Calculated properties

* GeSi3 (R3m): DFT (PBE) computed electronic band gap 0.55 eV
* cubic SrTiO3 (Pm-3m), +1.5% shear strain between [110] and [001]: GW (G0W0 from LDA) computed electronic band gap 3.35 eV; vs expt.: unstrained SrTiO3 (perovskite, Pm-3m): band gap = 3.3 eV
* Rh3Al4 (I4/mmm): DFT (PBE) enthalpy of formation -0.82 eV atom⁻¹
* Mn2SSe (P3m1): BLYP (remark: not the ground state) net magnetic moment μ 2.50 μ_B/atom
* lithium gallium telluride (R-3m): DFT (PBEsol) enthalpy of formation -0.48 eV atom⁻¹
* Ba2SiVS6 (P-3m1), on the lattice of Ba2TiVS6: DFT (PBE) density of states within about 0.2 eV of the Fermi energy 0.401 states/eV per atom
* AuPdSn8 (C222): PET-OMAD-S (machine-learned potential) atomic volume 24.1 Å³/atom
* BrCs2IO6 (Cm), biaxially strained by -2% in the (001) plane: DFT (PBE) computed electronic band gap 2.99 eV